Calculated properties

Formula, Symmetry, Functional, Remark, Result, measured
tetragonal CuO₃Ti, P4/nmm, r²SCAN+rVV10, -, modulus of rigidity 71 GPa; elastic modulus 181 GPa, -
monoclinic Fe₂O₅Ti, C2/c, HSE, -, calculated minimum vertical gap between the valence and conduction bands 3.46 eV, "Fe2O5Ti (alloy, Cmcm): smallest direct gap = 2.16 eV (diffuse reflectance)"
monoclinic F₅FeRb, Cm, r²SCAN+U, -, mean atomic volume 17.7 Å³/atom, -
CoVCl6, R3, r²SCAN+U, -, mean atomic volume 24.2 Å³/atom, -
orthorhombic PtV₂, Cmcm, GGA-PBE, -, E_f -0.37 eV/atom, -
Cs2NaMoBr6, Fm-3m, HSE, -, calculated minimum vertical gap between the valence and conduction bands 3.12 eV, -
monoclinic H₄IOP, Cm, r²SCAN+D4, -, mass density 2.47 g/cm³; ΔE vs. competing phases 133 meV/atom, -
hexagonal CMo₅Si₃, P6₃/mcm, r²SCAN, -, magnetic moment 0.00 μB/atom, -
NbRhSi, Pnma, r²SCAN, -, magnetic moment 0.00 μB/atom, -
tetragonal Br₄CuMn, I-4, r²SCAN+U+rVV10, -, mean atomic volume 28.9 Å³/atom, -
rhombohedral Br₅Cs₄K, R-3m, r²SCAN+rVV10, -, E_f -2.00 eV/atom, -
orthorhombic AsBr₂H, Cmc2₁, rev-vdW-DF2, -, mean atomic volume 24.6 Å³/atom, -
orthorhombic Ca₂O₄Pb, Pbam, DD-r²SCANH with spin-orbit coupling, -, offset of the lowest direct gap above the band gap computed with DD-r²SCANH 0.28 eV, -
orthorhombic F₈MoPd, Ima2, r²SCAN+U, -, calculated band gap 0.97 eV, -
KBaW2O6, P4/mmm, r²SCAN, the magnetic order is undecided, magnetic moment 0.00 μB/atom, -
cubic Pd₆SbTm, Fm-3m, r²SCAN, -, mean atomic volume 16.4 Å³/atom, -
cubic HfOs₂, Fd-3m, r²SCAN, -, mass density 18.69 g/cm³; cohesive energy 7.89 eV/atom; electronic DOS g(E_F) 0.936 per eV per atom, -
Ag2CdS2, I-42d, HSE, -, calculated band gap 1.98 eV, -
tetragonal BaNa₂Sb₂, I4/mmm, r²SCAN+rVV10, -, mass density 4.38 g/cm³; ΔE vs. competing phases 20 meV/atom; cohesive energy 2.82 eV/atom; electronic DOS g(E_F) 0.04 per eV per atom, -
orthorhombic Mn₂Pt₃Sb₃Ti, Amm2, r²SCAN, -, mass density 10.87 g/cm³; ΔE vs. competing phases 333 meV/atom; cohesive energy 4.36 eV/atom; electronic DOS g(E_F) 0.29 per eV per atom, -
orthorhombic Ag₂AsCuS₄, Pmn2₁, r²SCAN, -, magnetic moment 0.00 μB/atom, -
cubic AgF₆KPd, F-43m, "HSE06, on the structure from r²SCAN", -, ε_∞ (HSE06) 2.58, -
trigonal Br₂Ca₂Se, P-3m1, r²SCAN+rVV10, -, E_f -2.31 eV/atom, -
LiLaSiO4, Cc, r²SCAN, -, E_f -3.23 eV/atom, -